With LDA, we obtain for Cs2NaScH6 (space group Fm-3m) (remark: without LO-TO splitting) a maximum zone-center phonon frequency (no LO-TO splitting) of 1341 cm-1. As measured, unstrained Ge (4-layer polytype, P63/mmc) has a highest zone-centre phonon of 299 cm⁻¹ (powder, Raman). Calculations on lonsdaleite Ge (+4.5% [0001]/[11-20] shear strain) with PBEsol (remark: without LO-TO splitting) yield a maximum zone-center phonon frequency (no LO-TO splitting) of 289 cm-1.